Calculated properties

otavite (CdCO3) [R-3c] was studied in GW (G0W0 from PBEsol), where its calculated E_gap equals 4.58 eV.
LiGaSe2 [R3m, #160] was studied in HSE06, where its calculated E_gap equals 0.92 eV. In experiments on LiGaSe2 (Pna21), the band gap is 3.65 eV (single crystal, 298 K).
Within PBEsol, Ba2Zr2Ti3O12 [R-3, #148] (+4.5% uniaxial strain along [11-20]) is found to have a calculated E_gap of 2.79 eV.
cubic Si3N4 was studied in HSE06@PBE, where its calculated E_gap equals 4.75 eV. When it is measured, the band gap is 4.8 eV (cubic spinel, powder, soft X-ray absorption and emission spectroscopy).